First-principles data

With DFT (r2SCAN), we obtain for Ba2 Cr1 Nb1 O6 in No. 166 a shear modulus of 63 GPa and a Young's modulus of 163 GPa. Calculations on orthorhombic sodium metatantalate in No. 62 with PBE0 yield a volume of 11.8 Å³ per atom. When it is measured, the volume is 11.74 Å³/atom (diffraction). With HSE06+D3, we obtain for CdGa4As4Se in R3m an energy of formation of -0.45 eV per atom. Calculations on Ca2 O8 V3 in No. 12 (u: 9.0, double counting: following, bands: r2scan, kelvin: 600, wavelength: 633) with r2SCAN+DMFT at 600 K with U = 9 eV and no U on the anions, paramagnetic, at long wavelengths yield a long-wave refractive index by DMFT of 2.38.